Simulation summary

PET-OMat-S+D3(BJ) (machine-learned potential) gives AgCuIn2Te4 (#82) (pressure: 2 GPa) (remark: without LO-TO splitting) a highest zone-center phonon frequency of 188 cm⁻¹. DFT-PBEsol gives LiTiRhPb (#216) a bulk modulus of 129 GPa. DFT-r2SCAN predicts that TaNb2TiN4 (#156) has a resistivity from phonons at 300 K (in the basal plane) of 38.63 μΩ cm, a resistivity from phonons at 300 K (along c) of 298.0 μΩ cm, an electron-phonon coupling constant λ of 0.442 and an electrons' mean free path at 300 K of 8.082 nm. WC gives Si3C (#156) (pressure: 5 GPa) a volume of 14 Å³ per atom. Experiment gives GaP (P63mc) a band gap of 2.19 eV (nanostructure, film, 10 K, photoluminescence excitation). DFT-r2SCAN predicts that wurtzite gallium(III) phosphide (#186) (+1.6% strain along the [11-20] axis, no transverse cell relaxation) has a calculated smallest direct gap of 1.565 eV. DFT-r2SCAN gives Be4SeTe3 (#115) (pressure: 6 GPa) a volume of 20 Å³ per atom. DFT-r2SCAN gives Zr2SnPtSe4Te4 (#8) (remark: doubtful: it includes the strain energy of another functional's geometry) an energy of mixing from ZrPtSe2Te2 and ZrSnSe2Te2 in the Pm structure of 7.804 meV/atom. DFT-HSE06 predicts that Rb2GeF2Cl4 (#12) has a calculated smallest direct gap of 4.747 eV. r2SCAN+D3(BJ)-ATM gives Sc2AgAl (#63) a volume of 20 Å³ per atom. DFT-r2SCAN gives SrMgAgSn2 (I-4m2) (+3% uniaxial strain along [001]) a mean transverse strain of -0.762 %. PET-OMat-S (machine-learned potential) predicts that Ni4InGe3 (Im-3m) has a formation energy of 0.0 eV per atom. EAM (force field) gives FePt2Ni (#123) (-2.25% strain along the [001] axis, no transverse cell relaxation) an energy relative to the unstrained cell of 4.511 meV/atom and a uniaxial stress, positive in tension of -5.059 GPa. DFT-HSE06 predicts that PdPtH6 (#148) has a density of states within about 0.2 eV of the Fermi level of 0.107 states/eV per atom. WC gives CrHfAs2 (P-3m1) (+2% biaxial strain in the (0001) plane) a density of states within about 0.4 eV of the Fermi level of 0.513 states/eV per atom and a largest spin moment on one atom of 2.746 μB. PBEsol+DMFT predicts that Sr2PdGa3 (#187) has a largest lasting moment of a d shell in the paramagnet of 0.000 μB, a largest instantaneous moment of a d shell of 0.609 μB and a mass enhancement of the quasiparticles of 1.002. DFT-HSE06 gives GaAl2BAs4 (#156) a volume of 21 Å³ per atom. DFT-r2SCAN predicts that Ca2PtIn (#123) (remark: without LO-TO splitting) has a highest zone-center phonon frequency of 228 cm⁻¹. DFT-r2SCAN predicts that LuTaSe4 (#13) has a lowest optical phonon at the zone centre (negative if imaginary) of 52.18 cm⁻¹. PET-OMAD-S (machine-learned potential) gives In3AlSbP3 (#25) a lowest optical phonon at the zone centre (negative if imaginary) of 57.94 cm⁻¹. DFT-r2SCAN gives BaAgBiSeS2 (#6) (remark: doubtful) a hole mass (harmonic mean over directions) of 1.879 m_e. WC predicts that YInSTe (R3m) (remark: doubtful) has a mean electron effective mass of 0.69 electron masses. DFT-HSE06 gives Hf3Cu2 (#139) (pressure: 4 GPa) a density of states within about 0.2 eV of the Fermi level of 0.528 states/eV per atom. DFT-r2SCAN predicts that Al (I4/mmm) has a density of states within about 0.2 eV of the Fermi level of 0.402 states/eV per atom. DSH predicts that CsRb2KS2 (#115) (+3.6% strain along the [100] axis, no transverse cell relaxation) has a calculated smallest direct gap of 4.354 eV.